DFT results

formula & space group & system & functional & remark & result & experiment \\
\hline
SnHgAg2Se3S & Cm, #8 & - & r²SCAN+rVV10 & - & minimum site-exchange energy of two unlike atoms 0.11 eV & - \\
Nb3InO9 & P21/c, #14 & - & r2SCAN meta-GGA & - & shear elastic modulus 74 GPa; E-modulus 182 GPa & - \\
GaNdO3 & Pnma, #62 & - & HSE06 hybrid DFT & 4f moments left out & net magnetic moment μ 0.00 μB/atom & - \\
SnAlAgS4 & P4322, #95 & (001) facet & r2SCAN meta-GGA & - & E_surf 0.50 J m-2 & - \\
tetragonal WB & - & (112) facet & the study of adsorption in HSE06+D4 (starting from r²SCAN's structures) & - & E_ads of CO (HSE06+D4) -1.86 eV & - \\
Al2GeO5 & Cmcm, #63 & - & HSE06 hybrid DFT & - & computed electronic band gap 6.11 eV & - \\
Ga2ZnGeN4 & Pmn21, #31 & (110) facet, against: water & band alignment (HSE06, as a correction to r²SCAN+rVV10) & - & energy difference EC − E(H⁺/H₂) at pH 7 (HSE06, vacuum scale) 0.78 eV; VBM offset below the O₂/H₂O redox level at pH 7 (HSE06) 1.22 eV; HSE06 limiting driving force for water splitting at pH 7 on the most stable surface 0.78 eV & - \\
LaPd2Cu & I4/mmm & - & r2SCAN meta-GGA & - & cell volume per atom 18.6 Å³/atom & - \\
ordered Mg0.8Zn0.2O & C2/m, #12 & - & an optimally tuned hybrid (PBE-based, with a spin-orbit correction) & - & computed smallest vertical gap minus fundamental gap at the optimally tuned hybrid level 0.32 eV & - \\
SnIr2Dy2 & C2/c, #15 & (11-3) facet & r2SCAN meta-GGA & - & WF 3.79 eV & - \\
Cu2Hf & I4/mmm, #139 & - & r2SCAN meta-GGA & - & shear elastic modulus 44 GPa; E-modulus 119 GPa & - \\
GaPSe2S2 & P222, #16 & - & r²SCAN+rVV10 & - & net magnetic moment μ 0.00 μB/atom & - \\
SrSiN2 & P21/c, #14 & - & r2SCAN meta-GGA & - & cell volume per atom 13.8 Å³/atom & volume = 13.81 Å³/atom (diffraction) \\
PtPd23Sr8O32 & I-4m2, #119 & - & HSE06 hybrid DFT & - & computed electronic band gap 0.16 eV & - \\
kyawthuite (BiSbO4) & - & - & r2SCAN meta-GGA & - & shear elastic modulus 64 GPa; E-modulus 159 GPa & - \\
Zn16AgSc2 & R3m, #160 & (01-12) facet & r2SCAN meta-GGA & - & E_surf 1.21 J m-2 & - \\